Calculated properties

When the (0001) surface of Cs6ZnAs2Se (R-3m) is calculated with r²SCAN+rVV10, the ionization potential (semilocal DFT) is 2.16 eV and the semilocal electron affinity χ = E_vac − EC is 1.07 eV.
Experiment gives BP (F-43m) a volume of 11.77 Å³/atom (diffraction). When wurtzite BP (P63mc) is calculated with hybrid DFT (HSE06), the volume per atom is 11.6 Å³/atom.
When Ni23Ge6Se4 (Cm) is calculated with r²SCAN+rVV10, the maximum on-site magnetic moment is 0.17 Bohr magnetons, the μ0M is 0.00 T and the absolute spin polarisation at the Fermi level is 2 %.
When a MgZn2Cl6(10-11) slab (P-31m) is calculated with r²SCAN+rVV10, the E_surf is 0.27 J m-2.
When LaReBeB3 (Cmmm) is calculated with DFT (r2SCAN), the ΔEf is -0.34 eV atom⁻¹.
When Mn2FeRh3Sb2 (P-4m2) is calculated with DFT (r2SCAN), the B0 is 181 GPa.
When the (01-12) surface of LaPaNi2Si2 (P-3m1) (no spin) is calculated with DFT (r2SCAN), the E_surf is 1.35 J m-2.
We ran DFT (r2SCAN) on Fe5Co4 (I4/mmm) and found that its total magnetic moment per atom is 2.39 μB/atom.
When Sr10As2Se7 (P-1) is calculated with DFT (r2SCAN), the B0 is 41 GPa.
When an InGeTe2(10-17) slab (R-3m) is calculated with r²SCAN+rVV10, the vacuum work function is 4.46 eV.
When CaGe3Se6 (R3) is calculated with DFT (r2SCAN), the volume per atom is 26.4 Å³/atom.
When LiAg3Ge2O6 (P63/mcm) is calculated with DFT (r2SCAN), the shear modulus G is 48 GPa and the Young's modulus E is 130 GPa.
We ran DFT (r2SCAN) on Mg2NiO4 (P4122) and found that its volume per atom is 9.9 Å³/atom.
When K3TlLa4Se8 (R-3m) is calculated with r²SCAN+rVV10, the ΔEf is -1.98 eV atom⁻¹.
We ran r²SCAN+rVV10 on U4N7 (Fd-3m) and found that its total magnetic moment per atom is 0.27 μB/atom.
We ran DFT (r2SCAN) on a CaZnSi2O6 clinopyroxene(1 1 0) slab (on: cation) (remark: with the H2O split) and found that its adsorption energy E_ads of H2O on a surface metal or metalloid cation is -1.67 eV and its adsorption energy difference (H2O minus NH3) at a metal or metalloid cation site is -0.49 eV.